First-principles data

* Rh2Sn [Pnma], +2% uniaxial strain along [010]: PET-OMat-S (machine-learned potential) mean atomic volume 16 Å3/atom; vs experiment: unstrained Rh2Sn (Pnma): volume = 15.94 Å³/atom (diffraction)
* WMoO6 [P4mm], +1.2% biaxial strain in the (001) plane: PBE mean atomic volume 15 Å3/atom
* ordered Cd0.5Hg0.5S [P3m1]: PBEsol mean atomic volume 25 Å3/atom
* intermetallic Fe3Co2Ni7 [P-4m2]: r2SCAN mean atomic volume 11 Å3/atom
* CaSrTiZrO6 [F-43m]: SevenNet-l3i5 (machine-learned potential) mean atomic volume 13 Å3/atom
* PbSi3O8 [C2]: SevenNet-0 (machine-learned potential) mean atomic volume 16 Å3/atom
* scandium mercury aluminum carbide Sc6HgAlC2 [P4/mmm], biaxially strained by -0.75% in the (001) plane: PBEsol mean atomic volume 18 Å3/atom
* Si4CGe3 [Amm2], -0.8% uniaxial strain along [010]: GFN1-xTB (tight binding) mean atomic volume 20 Å3/atom
* intermetallic CoCuAl2 [R3m], biaxially strained by +3% in the (10-10) plane: MACE-MPA-0 (machine-learned potential) mean atomic volume 14 Å3/atom
* PbSnSSe [P2_1/m]: PBEsol mean atomic volume 26 Å3/atom
* platinum palladium nickel silicide PtPd2Ni3Si3 [Pm], biaxially strained by +1% in the (001) plane: MACE-MPA-0 (machine-learned potential) mean atomic volume 13 Å3/atom
* tin lead oxide Sn3PbO4 [Cm]: rev-vdW-DF2 mean atomic volume 18 Å3/atom
* TiMoCN [P3m1], -1% uniaxial strain along [1-100]: CHGNet 0.3.0 (machine-learned potential) mean atomic volume 10 Å3/atom
* indium gallium aluminum nitride In2GaAlN4 [P3m1], ordered P3m1 structure with 30% unlike-atom pairs: PBE mean atomic volume 14 Å3/atom
* Ba2InSbO6 [R-3]: r2SCAN (remark: doubtful) mean atomic volume 14 Å3/atom
* zirconium tungsten molybdenum nitride ZrWMo2N4 [P2/m]: PET-MAD-S 1.6 (machine-learned potential) mean atomic volume 11 Å3/atom
* Al3PN4 [P3m1]: PBE mean atomic volume 11 Å3/atom
* tantalum niobium selenide TaNbSe3 [P2_1/m]: PET-OMAD-S (machine-learned potential) mean atomic volume 20 Å3/atom
* ordered Hf0.4Ti0.6N [Immm], biaxially strained by -1.5% in the (010) plane: PBEsol mean atomic volume 10 Å3/atom
* aluminum oxide (Al2O3) [R-3], biaxially strained by -3% in the (0001) plane: PBE mean atomic volume 9 Å3/atom; vs experiment: unstrained Al2O3 (R-3c): volume = 8.48 Å³/atom (diffraction)
* ordered Sn1.5Ge1.5N4 [Pm], biaxially strained by +0.75% in the (100) plane: SevenNet-l3i5+D3(BJ) (machine-learned potential) mean atomic volume 15 Å3/atom
* scandia (Sc2O3) [P-3m1]: LAK mean atomic volume 11 Å3/atom; vs experiment: Sc2O3 (Ia-3): volume = 11.92 Å³/atom (diffraction)
* Mg2TiGeO6 [R3]: MACE-MPA-0 (machine-learned potential) mean atomic volume 10 Å3/atom
* ZnSiN2 [R3m], at 10 GPa: PBE+D3(BJ) mean atomic volume 10 Å3/atom
* chalcopyrite CdSiAs2 [I-42d]: PBEsol mean atomic volume 24 Å3/atom
* magnesium orthotitanate (Mg2TiO4) [P-3m1]: PBEsol mean atomic volume 11 Å3/atom
* Ti3VC2N2 [R-3m], under uniaxial strain of +1.6% in the [0001] direction: PBE mean atomic volume 10 Å3/atom
* wurtzite aluminum nitride: PBEsol mean atomic volume 11 Å3/atom; vs experiment: volume = 10.43 Å³/atom (diffraction)
* LiTaO3 [R-3c]: PBEsol mean atomic volume 11 Å3/atom; vs experiment: LiTaO3 (R3c): volume = 10.56 Å³/atom (diffraction)
* Sn2Si2Ge3C [Cm]: PBE mean atomic volume 22 Å3/atom
* platinum iridium silicide PtIrSi2 [Pmn2_1], biaxially strained by +2% in the (001) plane: PET-OMat-S (machine-learned potential) mean atomic volume 15 Å3/atom
* Ga6AsSb5 [Cm]: PBE mean atomic volume 29 Å3/atom